Calculated properties

- PbZrO3 in #87: PBE ρ_calc 6.402 g/cm^3, mean nearest-neighbour (NN) spacing 2.041 Å, unit-cell edge length a 13.41 Å, unit cell dimension c 3.994 Å, Zr-site bond length averaged over the 4 nearest neighbours 2.026 Å; vs observed: PbZrO3 (Pbam): density = 8.3 g/cm³
- rutile WO2 in #136: PBE mean density of states in a window of roughly ±0.2 eV centred on EF 0.279 states/eV per atom
- ordered SnS1.25Se0.75 in #8, -0.5% (001) biaxial strain: PBEsol maximum first-shell bond length around tin 2.703 Å, perpendicular strain ε⊥ along the (001) normal 0.220 %
- Y5Si3C in P63/mcm, +3.6% uniaxial strain along [1-100], other dimensions held: MACE-MPA-0 (machine-learned potential) strain energy Es 10.08 meV per atom, uniaxial stress (tension positive) 3.925 GPa
- Sr2TiNbO6 in #123: MACE-MPA-0 (machine-learned potential) isotropic shear modulus μ (Hill approximation) 90.18 GPa, modulus of elasticity (Hill average) 230.5 GPa, C11 331.1 GPa, C12 92.76 GPa, C13 97.52 GPa, C33 318.7 GPa
- HfTa3 in Cmmm: LAK calculated energy band gap 0.00 eV
- Ti3Hf2C2N3 in Imm2, +2% biaxial strain in the (001) plane: r2SCAN volume per atom 11.0 Å3/atom
- SnO, sheet, +4.8% uniaxial strain along a shortest lattice vector: LDA (remark: doubtful) uniaxial stress (tension positive) -0.166 N/m
- Si2GeN4 in #11, under +2.4% shear between [100] and [010]: PBE directionally averaged hole effective mass (harmonic mean) 1.148 m_0, strain energy Es 1.655 meV per atom, shear stress 1.951 GPa
- Mn2O3 in R-3c, spins ferromagnetic: HSE03 (remark: doubtful: a missing or small moment may come from starting with too little spin, or none) maximum spin magnetic moment on a single atom 1.913 μB; vs observed: Mn2O3 (Pbca): ordered moment = 3.5 μB (for Mn, 2 K, neutron powder diffraction)
- Al3As2Sb in #119, uniaxial strain ε = +0.75% along [001]: PBE volume per atom 25.7 Å3/atom
- Fe9Co5Ni2 in #123: PBEsol unit-cell edge length a 5.590 Å, unit cell dimension c 5.641 Å, ρ_calc 8.617 g/cm^3, mean nearest-neighbour (NN) spacing 2.423 Å, minimum distance from Fe to its nearest neighbors 2.418 Å, maximum first-shell bond length around iron 2.437 Å
- VNbO4 in #47, magnetic moments reversed on every other (001) plane: PBE mean density of states in a window of roughly ±0.4 eV centred on EF 0.626 states/eV per atom, spin polarisation in the vicinity of the Fermi level 2.81 %, maximum spin magnetic moment on a single atom 1.543 μB, energy relative to the solution obtained from ferromagnetic initial spins 98.27 meV per V atom
- NaY2Zn8In in #25: PBE mean density of states in a window of roughly ±0.4 eV centred on EF 0.503 states/eV per atom
- BaPbPI in #25: r2SCAN (remark: doubtful: the gap is so narrow that the bands may be inverted) average electron effective mass 0.55 m_0
- hexagonal CdTe, -2% (11-20) biaxial strain: PBE0 calculated energy band gap 2.19 eV; vs observed: CdTe (P63mc): band gap = 1.47 eV (film, UV-Vis absorption)
- ordered Si1.5Ge0.5C in #36: PBEsol mean density of states in a window of roughly ±0.4 eV centred on EF 0.209 states/eV per atom
- ordered W0.25Mo0.75Te2 in #25: LDA (remark: doubtful) average electron effective mass 0.48 m_0
- ordered W0.5Mo0.5O3 in #38, +1% (001) biaxial strain: r2SCAN lowest q = 0 optical phonon frequency ν_opt (minus sign if imaginary) -85.15 1/cm
- MgGeBr6, two-dimensional structure: PBEsol ionization potential 7.09 eV
- Ta2W3NbC6 in #8: PET-OMat-S (machine-learned potential) volume per atom 11.1 Å3/atom
- MgCd4Zn3O8 in #6, uniaxial strain ε = +1.2% along [001]: HSE06@PBE calculated Eg^dir 1.781 eV
- ordered Mg0.75Hg0.25Se in #6: PBEsol average electron effective mass 0.14 m_0
- Lu6AuCd in Pm-3, at 2 GPa: r2SCAN mean density of states in a window of roughly ±0.2 eV centred on EF 0.918 states/eV per atom